Simulation summary

- monoclinic Co3NiSi4 (P2_1, no. 4), +3% biaxial strain in the (100) plane: GGA-PBE unit-cell edge length a 4.351 angstrom, b-axis length 4.592 angstrom, lattice constant c 9.189 angstrom, ρ 6.292 g/cc, average nearest-neighbor distance 2.320 angstrom, shortest bond length from Co to its first coordination sphere 2.310 angstrom
- tetragonal Y2O2Te (I4/mmm, no. 139): GGA-PBEsol average volume per atom 18.6 A^3/atom
- monoclinic AlW3Mo4 (P2, no. 3), +3.6% shear strain between [010] and [100]: rVV10 density of states N(E) averaged over approximately E_F ± 0.2 eV 0.562 states/eV per atom
- trigonal ordered Cd0.5Hg0.5Te (P3m1, no. 156): GGA-PBEsol (remark: without LO-TO splitting) highest phonon wavenumber at q = 0 (without LO–TO splitting) 143 cm-1
- tetragonal SrCo2P2 (I4/mmm, no. 139): GGA-PBEsol E_form -0.91 eV atom⁻¹
- SnSe (P63/mmc): SevenNet-0 (machine-learned potential) (remark: doubtful: it includes the strain energy of another functional's geometry) energy relative to the Pnma phase 45.19 meV atom⁻¹
- zinc blende GaP: SCAN CBM effective mass 0.32 m₀; vs measured: electron mass 0.25 m_e (n-type, cyclotron mass, B along [100], pulsed-field cyclotron resonance)
- monoclinic HfPbGeSiO8 (P2, no. 3): MACE-MPA-0 (machine-learned potential) average volume per atom 10.9 A^3/atom
- rock salt AgCl (Fm-3m, no. 225): GGA-PBEsol ρ 5.899 g/cc, average nearest-neighbor distance 2.722 angstrom, unit-cell edge length a 5.444 angstrom, average Ag-site bond length (6 nearest neighbors) 2.722 angstrom; vs measured: density 5.56 g/cm³ (face centered cubic), a = 5.55 Å (298 K)
- cubic MoV2 (Fd-3m, no. 227): PET-OMAD-S (machine-learned potential) VRH shear modulus G 67.23 GPa, Hill Young's modulus E_H 182.5 GPa, c11 311.4 GPa, c12 163.4 GPa, c44 63.05 GPa, ν_VRH 0.357
- Ge5C (I-4m2): GGA-PBE average volume per atom 19.8 A^3/atom
- Mn2AlB2 MAB phase (Cmmm), +1% uniaxial strain along [100]: WC density of states N(E) averaged over approximately E_F ± 0.2 eV 0.543 states/eV per atom, spin polarization ratio near the Fermi energy 24.79 %, max. atomic spin moment m_s 0.370 Bohr magnetons; vs measured: unstrained Mn2AlB2 (Cmmm): ordered moment 0.71 μB (for Mn, 1.6 K, neutron powder diffraction)